Computed values

crystal, space group, case, functional, remark, static permittivity, lab value
Cs2LiRhCl6, P-3m1, -, GGA-PBEsol, -, 7.4, -
Ba2SeH2, P-3m1, pressurized to 2 GPa, GGA-PBEsol, -, 10.0, -
Ba2Sr2SSe3, Pmmm, -, r²SCAN, -, 13.4, -
In2GaAl2N5, R3m, "+2% [1-100] uniaxial strain, lateral dimensions fixed", r²SCAN, doubtful, 10.7, -
AlRhF6, R-3, +3% uniaxial strain along [1-100], r²SCAN, -, 5.0, -
Ga4CO4, I-4, "ε_[110] = +1.5%, uniaxial", r²SCAN, -, 7.8, -
Na2BaSiTe4, I-42m, -, r²SCAN, -, 10.8, -
CdAgScTe3, P1, -, GGA-PBEsol, doubtful, 11.8, -
PbScO2F, P21/m, -, GGA-PBEsol, -, 17.9, -
K3Cu3As2, R-3m, -, GGA-PBEsol, doubtful, 12.8, -
NaO, P63/mmc, pressurized to 4.5 GPa, r²SCAN, -, 5.4, -
NaIn2I3, Immm, "-4.5% biaxial strain parallel to (010), zero out-of-plane strain", r²SCAN, -, 17.9, -
MgSe, P42/mnm, -, r²SCAN, -, 6.5, -
Ta2O5, Cmmm, -, GGA-PBEsol, doubtful: two programs disagree under PBEsol, 194.4, Ta2O5 (amorphous): static permittivity = 25
Nb2O5, C2/m, "+3% [001] uniaxial strain, lateral dimensions fixed", r²SCAN, -, 35.4, unstrained Nb2O5 (amorphous): static permittivity = 40
SrCdH2O2F2, Pm, -, r2SCAN+D3(BJ)-ATM, -, 7.7, -
OsSi4P4, P1, "ε_[010] = -3%, uniaxial", r²SCAN, -, 16.4, -
Ruddlesden–Popper Sr3Ti2O7, -, -, GGA-PBEsol, -, 130.7, "static permittivity = 58 (ceramic, microwave frequency)"
MgO, -, -, r2SCAN+D3(BJ), -, 9.3, "static permittivity = 9.83 (300 K, capacitance at 1 kHz)"
ordered Mg0.75Hg0.25S, P-43m, -, GGA-PBEsol, -, 8.8, -
B5N2P2As, Imm2, -, GGA-PBEsol, doubtful, 11.8, -
Ag2GaBSSe3, P1, -, r²SCAN, -, 10.5, -
LiAgPb2I6, R3, -, r²SCAN, -, 20.9, -
GeGa2O4, Ama2, +1% (010) biaxial strain, GGA-PBEsol, -, 10.7, -